First-principles data

AgCuS6 (space group C2/m) by r2SCAN+rVV10 -> mean atomic volume 20.9 Å³ per atom
Ag8Zn2In (space group C2/m) by r²SCAN -> mean atomic volume 17.1 Å³ per atom
Cs2Bi(CO3)2 (space group C2/m) by r²SCAN -> mean atomic volume 19.4 Å³ per atom
Tm3InN (space group Pm-3m) by r²SCAN -> mean atomic volume 20.8 Å³ per atom; vs experimental value: volume 20.87 Å³/atom (diffraction)
Sr3Y2UN6 (space group C2/m) by r²SCAN -> mean atomic volume 16.2 Å³ per atom
Cu3AuS2 (space group R-3m) by r²SCAN -> mean atomic volume 20.9 Å³ per atom
Sc3Ge4 (space group Cmcm) by r²SCAN -> mean atomic volume 19.0 Å³ per atom
LiCaPuO5 (space group C2/c) by r2SCAN+U -> mean atomic volume 13.8 Å³ per atom
CsRbK2OCl2 (space group I4mm) by r2SCAN+rVV10 -> mean atomic volume 31.1 Å³ per atom
ordered TiI1.5Cl1.5 (space group Pm) by r2SCAN+U+rVV10 -> mean atomic volume 31.7 Å³ per atom
Na3Mn2UTe6 (space group C2/m) by r2SCAN+rVV10 -> mean atomic volume 28.7 Å³ per atom
TiVPt6 (space group P4/mmm) by r²SCAN -> mean atomic volume 15.0 Å³ per atom
PdAg6Au (space group P4/mmm) by r²SCAN -> mean atomic volume 16.9 Å³ per atom
GeVSe3 (space group P21/m) by r2SCAN+rVV10 -> mean atomic volume 21.7 Å³ per atom
RaMoN3 (space group C2/m) by r²SCAN -> mean atomic volume 17.5 Å³ per atom
V2RuRh3 (space group P2/m) by r²SCAN -> mean atomic volume 13.5 Å³ per atom
Y6SbAs3Se2 (space group C2/m) by r2SCAN+rVV10 -> mean atomic volume 25.1 Å³ per atom
K3GaSb2 (space group Ibam) by r2SCAN+rVV10 -> mean atomic volume 37.1 Å³ per atom
CaAu2Bi2 (space group P21/m) by r2SCAN+rVV10 -> mean atomic volume 26.7 Å³ per atom
Ba4NpHf3O12 (space group Im-3m) by r²SCAN -> mean atomic volume 15.3 Å³ per atom
Sc3Te2Se2 (space group C2/m) by r2SCAN+rVV10 -> mean atomic volume 25.0 Å³ per atom
Ag2PdCl2F2 (space group Cmce) by r²SCAN -> mean atomic volume 19.2 Å³ per atom
SrMg2H6 (space group P4/mmm) by r²SCAN -> mean atomic volume 12.7 Å³ per atom
NiPdAuIn (space group F-43m) by r²SCAN -> mean atomic volume 15.6 Å³ per atom
Tl2PuSnTe4 (space group P2/m) by r2SCAN+rVV10 -> mean atomic volume 34.1 Å³ per atom
HfZr2Pd4As4 (space group Pm) by r²SCAN -> mean atomic volume 18.2 Å³ per atom
RhPdCu3 (space group Cm) by r²SCAN -> mean atomic volume 12.7 Å³ per atom
Li2TcF7 (space group C2/c) by r²SCAN -> mean atomic volume 12.1 Å³ per atom
AuNpO5 (space group C2/m) by r²SCAN -> mean atomic volume 15.8 Å³ per atom
Ca2Ni3AlAs4 (space group P-4m2) by r²SCAN -> mean atomic volume 16.9 Å³ per atom
Sr3RhIn3Ge2 (space group P-62m) by r²SCAN -> mean atomic volume 25.1 Å³ per atom
HfTcRuSb (space group F-43m) by r²SCAN -> mean atomic volume 16.5 Å³ per atom